Simulation summary

Measurements on Se (phase not stated) find a bulk modulus of 9.1 GPa (298 K, isothermal). With SevenNet-l3i5 (machine-learned potential), we obtain for Se [Pm-3m, no. 221] a bulk modulus of 77 GPa.

With PET-MAD-S 1.6 (machine-learned potential), we obtain for LiCuHBr [R3m, no. 160] a bulk modulus of 31 GPa.

Calculations on CoRu3Si8 [Cmmm, no. 65] with MACE-MPA-0 (machine-learned potential) (remark: doubtful: it relaxed to a cell whose proportions differ from the given one's by over 8%) yield a bulk modulus of 158 GPa.

With SevenNet-0 (machine-learned potential), we obtain for Sc2InAlO6 [P-6m2, no. 187] a bulk modulus of 170 GPa.

Calculations on SnGe2SiO8 [C2/m, no. 12] with MACE-MPA-0 (machine-learned potential) yield a bulk modulus of 212 GPa.

Calculations on Tl2BrI [P4/mmm] with PBE yield a bulk modulus of 15 GPa.

Experimentally, PbSiO3 (P2/c) has a bulk modulus of 52 GPa (synchrotron X-ray diffraction in a diamond anvil cell with helium). Calculations on PbSiO3 [Pm-3m, no. 221] with r²SCAN yield a bulk modulus of 228 GPa.

With PBE, we obtain for CsCl-type MgRh [Pm-3m] a bulk modulus of 117 GPa.

Calculations on YInN2 [P4/mmm, no. 123] (P = 3 GPa) with PBE yield a bulk modulus of 164 GPa.

Calculations on InGa4AlN6 [Cm, no. 8] with MACE-MPA-0 (machine-learned potential) yield a bulk modulus of 155 GPa.

Calculations on Ru2MoSi6 [I4/mmm] with MACE-MPA-0 (machine-learned potential) yield a bulk modulus of 195 GPa.

Calculations on BaLa2HfO6 [P21/c, no. 14] with MACE-MPA-0 (machine-learned potential) yield a bulk modulus of 104 GPa.

With SevenNet-0 (machine-learned potential), we obtain for ScGaMgO4 [R3m, no. 160] a bulk modulus of 149 GPa.

Calculations on BeMg3S3Se [R3m, no. 160] with PET-OMAD-S (machine-learned potential) yield a bulk modulus of 58 GPa.

Calculations on ScLa2AlO6 [R3, no. 146] with SevenNet-l3i5 (machine-learned potential) yield a bulk modulus of 112 GPa.

Calculations on ScBi2AlO6 [R3, no. 146] with SevenNet-0 (machine-learned potential) yield a bulk modulus of 102 GPa.